Computed values

| compound | space group | case | theory | result | measured |
|---|---|---|---|---|---|
| rutile WO2 | - | - | PBEsol | single-crystal elastic constant C33 542.3 GPa; single-crystal elastic constant C44 155.5 GPa; Poisson's ratio (Hill) 0.284 | - |
| AgHf2Sb3 | P-4m2 | - | PBEsol | single-crystal elastic constant C33 170.8 GPa; single-crystal elastic constant C44 35.56 GPa | - |
| tetragonal Bi2O2Se | I4/mmm | - | LDA | single-crystal elastic constant C33 134.1 GPa; single-crystal elastic constant C44 18.31 GPa | - |
| tetragonal ScBN2 | P4/mmm | - | PBE | single-crystal elastic constant C33 325.6 GPa; single-crystal elastic constant C44 109.5 GPa | - |
| tetragonal HfO2 | - | - | WC | single-crystal elastic constant C33 327.4 GPa; single-crystal elastic constant C44 19.70 GPa; Poisson's ratio (Hill) 0.353 | HfO2 (phase not stated): Poisson's ratio 0.2 |
| Cd2SnSe3 | P-3m1 | - | PBE | single-crystal elastic constant C33 83.96 GPa; single-crystal elastic constant C44 27.12 GPa; Poisson's ratio (Hill) 0.309; polycrystalline longitudinal sound velocity 3.725 km s⁻¹; polycrystalline transverse sound velocity 1.959 km s⁻¹; Debye temperature ΘD from the average sound velocity 223.2 K | - |
| wurtzite InP | P63mc | - | LDA | single-crystal elastic constant C33 138.3 GPa; single-crystal elastic constant C44 27.58 GPa; Poisson's ratio (Hill) 0.296; Vickers hardness predicted by an empirical model 5.048 GPa; polycrystalline longitudinal sound velocity 4.869 km s⁻¹; polycrystalline transverse sound velocity 2.622 km s⁻¹ | InP (F-43m): nanoindentation hardness 6.41 GPa, transverse speed of sound 3.1 km/s; InP (zincblende, F-43m): Poisson's ratio 0.369 (300 K, stress and strain within {111} plane; derived from measured elastic constants, ultrasonic wave velocity), longitudinal speed of sound 5.13 km/s (300 K) |
| trigonal ScCu2InO4 | P-3m1 | - | PBE | single-crystal elastic constant C33 332.7 GPa; single-crystal elastic constant C44 19.99 GPa; Poisson's ratio (Hill) 0.354; polycrystalline longitudinal sound velocity 5.852 km s⁻¹; polycrystalline transverse sound velocity 2.781 km s⁻¹; Debye temperature ΘD from the average sound velocity 390.2 K | - |
| hcp Ag | - | - | PBE | single-crystal elastic constant C33 145.8 GPa; single-crystal elastic constant C44 21.82 GPa; Poisson's ratio (Hill) 0.360; polycrystalline longitudinal sound velocity 3.580 km s⁻¹; polycrystalline transverse sound velocity 1.675 km s⁻¹; Debye temperature ΘD from the average sound velocity 214.9 K | Ag (Fm-3m): longitudinal speed of sound 3.65 km/s (isotropic); Ag (fcc, Fm-3m): Poisson's ratio 0.38, transverse speed of sound 1690 m/s, Debye temperature 215 K |
| rhombohedral CdZnGe2O6 | R3 | - | PBEsol | single-crystal elastic constant C33 201.7 GPa; single-crystal elastic constant C44 25.39 GPa; Poisson's ratio (Hill) 0.351; polycrystalline longitudinal sound velocity 5.876 km s⁻¹; polycrystalline transverse sound velocity 2.813 km s⁻¹; Debye temperature ΘD from the average sound velocity 427.6 K | - |
| Mg2STe | P3m1 | - | PBEsol | single-crystal elastic constant C33 64.41 GPa; single-crystal elastic constant C44 11.93 GPa; Poisson's ratio (Hill) 0.358; polycrystalline longitudinal sound velocity 4.439 km s⁻¹; polycrystalline transverse sound velocity 2.086 km s⁻¹; Debye temperature ΘD from the average sound velocity 231.6 K | - |
| NaSbSe2 | R-3m | - | r²SCAN | single-crystal elastic constant C33 56.46 GPa; single-crystal elastic constant C44 24.21 GPa; Poisson's ratio (Hill) 0.243; polycrystalline longitudinal sound velocity 3.873 km s⁻¹; polycrystalline transverse sound velocity 2.257 km s⁻¹; Debye temperature ΘD from the average sound velocity 252.1 K | - |
| CuAlSiSe4 | I-4 | - | PBE | single-crystal elastic constant C33 65.35 GPa; single-crystal elastic constant C44 34.35 GPa | - |
| trigonal YIn2N3 | P-3m1 | lattice parameters set to YSc2N3 values | r²SCAN | single-crystal elastic constant C33 404.5 GPa; single-crystal elastic constant C44 104.5 GPa; Poisson's ratio (Hill) 0.281; polycrystalline longitudinal sound velocity 7.018 km s⁻¹; polycrystalline transverse sound velocity 3.874 km s⁻¹; Debye temperature ΘD from the average sound velocity 554.4 K | - |
| trigonal MgGeNSb | P3m1 | - | PBE | single-crystal elastic constant C33 89.17 GPa; single-crystal elastic constant C44 9.66 GPa; Poisson's ratio (Hill) 0.302 | - |
| chalcopyrite ZnSiAs2 | - | - | PBEsol | single-crystal elastic constant C33 113.2 GPa; single-crystal elastic constant C44 57.92 GPa; Poisson's ratio (Hill) 0.254; polycrystalline longitudinal sound velocity 5.333 km s⁻¹; polycrystalline transverse sound velocity 3.062 km s⁻¹; Debye temperature ΘD from the average sound velocity 364.8 K | Debye temperature 346.6 K (calorimetric, T to 0 K, heat capacity) |
| β-InSe | P63/mmc | - | optB88-vdW | single-crystal elastic constant C33 34.48 GPa; single-crystal elastic constant C44 7.56 GPa; Poisson's ratio (Hill) 0.285 | - |
| trigonal TiO2 | P3221 | - | PBE | single-crystal elastic constant C33 99.60 GPa; single-crystal elastic constant C44 10.10 GPa; Poisson's ratio (Hill) 0.408; polycrystalline longitudinal sound velocity 6.485 km s⁻¹; polycrystalline transverse sound velocity 2.558 km s⁻¹; Debye temperature ΘD from the average sound velocity 317.1 K | TiO2 (phase not stated): Debye temperature 781 K (298 K, from elastic constants, sound velocities); TiO2 (rutile, P42/mnm): Poisson's ratio 0.28, longitudinal speed of sound 9.253 km/s (single crystal, 298 K, Hill average from single-crystal constants, ultrasonic pulse), transverse speed of sound 5.138 km/s (single crystal, 298 K, Hill average from single-crystal constants, ultrasonic pulse) |
| hexagonal ordered InSe0.5S0.5 | P-6m2 | - | LDA | single-crystal elastic constant C33 36.59 GPa; single-crystal elastic constant C44 11.00 GPa | - |
| CaAl2Si2-type BaCd2As2 | P-3m1 | - | r²SCAN | single-crystal elastic constant C33 87.25 GPa; single-crystal elastic constant C44 26.47 GPa; Poisson's ratio (Hill) 0.253; polycrystalline longitudinal sound velocity 3.829 km s⁻¹; polycrystalline transverse sound velocity 2.203 km s⁻¹; Debye temperature ΘD from the average sound velocity 240.8 K | - |
| tetragonal ordered Ba0.5Sr0.5F2 | P4/mmm | - | PBEsol | single-crystal elastic constant C33 113.0 GPa; single-crystal elastic constant C44 27.97 GPa; Poisson's ratio (Hill) 0.308; polycrystalline longitudinal sound velocity 4.753 km s⁻¹; polycrystalline transverse sound velocity 2.504 km s⁻¹; Debye temperature ΘD from the average sound velocity 319.3 K | - |
| Cu2CdTiSe4 | I-42m | - | r²SCAN | single-crystal elastic constant C33 80.46 GPa; single-crystal elastic constant C44 20.38 GPa; Poisson's ratio (Hill) 0.380; polycrystalline longitudinal sound velocity 4.056 km s⁻¹; polycrystalline transverse sound velocity 1.787 km s⁻¹; Debye temperature ΘD from the average sound velocity 210.2 K | - |
| wurtzite CdSe | P63mc | - | PBE | single-crystal elastic constant C33 74.43 GPa; single-crystal elastic constant C44 12.63 GPa; Poisson's ratio (Hill) 0.353; polycrystalline longitudinal sound velocity 3.496 km s⁻¹; polycrystalline transverse sound velocity 1.664 km s⁻¹; Debye temperature ΘD from the average sound velocity 179.3 K | C33 83.55 GPa (hexagonal, single crystal, 298 K), C44 13.2 GPa (at room temperature, on a single crystal), Poisson's ratio 0.37, longitudinal speed of sound 3.57 km/s (single crystal, low temperature, resonant Brillouin scattering), transverse speed of sound 1.54 km/s (300 K), Debye temperature 180 K |
| MgSiN2 | P3m1 | - | r²SCAN | single-crystal elastic constant C33 336.5 GPa; single-crystal elastic constant C44 65.01 GPa; Poisson's ratio (Hill) 0.266; polycrystalline longitudinal sound velocity 9.606 km s⁻¹; polycrystalline transverse sound velocity 5.428 km s⁻¹; Debye temperature ΘD from the average sound velocity 812.8 K | MgSiN2 (Pna21): Poisson's ratio 0.246 (powder), longitudinal speed of sound 10.33 km/s (polycrystal), transverse speed of sound 5.99 km/s (polycrystal), Debye temperature 900 K (polycrystal, from elastic constants) |
| tetragonal ordered Sc0.5In0.5N | P4/mmm | - | r²SCAN | single-crystal elastic constant C33 315.9 GPa; single-crystal elastic constant C44 141.9 GPa | - |
| rhombohedral ZnPtF6 | R-3 | - | PBE | single-crystal elastic constant C33 77.96 GPa; single-crystal elastic constant C44 36.23 GPa | - |
| rhombohedral ordered Sn1.5Ge1.5N4 | R-3m | - | PBE | single-crystal elastic constant C33 397.8 GPa; single-crystal elastic constant C44 107.3 GPa; Poisson's ratio (Hill) 0.220; Vickers hardness predicted by an empirical model 18.38 GPa; polycrystalline longitudinal sound velocity 7.055 km s⁻¹; polycrystalline transverse sound velocity 4.225 km s⁻¹ | - |
| tetragonal ReMoO6 | P4/mmm | - | LDA | single-crystal elastic constant C33 658.4 GPa; single-crystal elastic constant C44 64.43 GPa | - |
| trigonal MgCdPI | P3m1 | - | PBEsol+D3(BJ) | single-crystal elastic constant C33 40.88 GPa; single-crystal elastic constant C44 1.43 GPa | - |
| hexagonal InS | P63/mmc | - | PBE+D3(BJ) | single-crystal elastic constant C33 37.38 GPa; single-crystal elastic constant C44 9.90 GPa; Poisson's ratio (Hill) 0.270 | - |
| trigonal GaAl2Sb3 | P3m1 | - | PBEsol | single-crystal elastic constant C33 103.9 GPa; single-crystal elastic constant C44 26.10 GPa; Poisson's ratio (Hill) 0.266; Vickers hardness predicted by an empirical model 4.468 GPa; polycrystalline longitudinal sound velocity 4.465 km s⁻¹; polycrystalline transverse sound velocity 2.522 km s⁻¹ | - |
| rhombohedral GeSe | - | - | LDA | single-crystal elastic constant C33 66.33 GPa; single-crystal elastic constant C44 48.10 GPa; Poisson's ratio (Hill) 0.221; polycrystalline longitudinal sound velocity 4.237 km s⁻¹; polycrystalline transverse sound velocity 2.535 km s⁻¹; Debye temperature ΘD from the average sound velocity 300.8 K | - |